Computed values

formula & symmetry & system & method & remark & theoretical direct band gap [eV] & lab value \\
\hline
wurtzite ZnS & P63mc & (10-10) surface, 16.4 Å film & PBEsol & - & 2.212 & bulk ZnS (2H, P63mc): band gap 3.91 eV (2 K, gap at Gamma) \\
w-BN & P63mc & (11-20) surface, 3.8 Å film & HSE06@PBE & - & 4.164 & BN (hexagonal (layered), P63/mmc): smallest direct gap 6.42 eV (film, 300 K, photocurrent excitation spectroscopy) \\
(100)-oriented beta-gallia surface & C2/m, monoclinic & 17.9 Å film & HSE06@PBE & - & 3.960 & bulk Ga2O3 (β, C2/m): smallest direct gap 4.9 eV (ARPES) \\
rocksalt magnesia & - & - & PBE0@PBE & - & 7.240 & band gap 7.8 eV (magnesia) \\
beta-GaS & P63/mmc & - & PBE & - & 1.682 & smallest direct gap 2.8 eV (298 K, approximate one-photon absorption edge) \\
PbCdSe2 & Pmn21 & - & HSE06@PBE & - & 1.491 & - \\
cadmoselite (cadmium selenide) & - & (101̄0) slab, 11.2 Å film & PBEsol & - & 1.128 & bulk CdSe (P63mc): band gap 1.7 eV (bulk) \\
(110)-oriented Cd1 Te2 Zn1 surface & I4̄2d, tetragonal & 11.1 Å film & HSE06 & - & 2.362 & - \\
Al1 As3 Ga1 In1 & P3m1, trigonal & - & LDA & doubtful: the gap is so narrow that the bands may be crossed or inverted & 0.020 & - \\
PdPtSe2S2 & P-1 & sheet, 1 layer & LDA & - & 1.205 & - \\
S3 Se1 W2 & P2₁/m, monoclinic & 2D sheet, 1 layer & PBE+D3(BJ) & - & 1.821 & - \\
(001)-oriented epsilon-bismuth trioxide surface & - & 5.6 Å film & HSE06@PBE & - & 2.534 & bulk Bi2O3 (β, tetragonal, P-421c): band gap 2.58 eV \\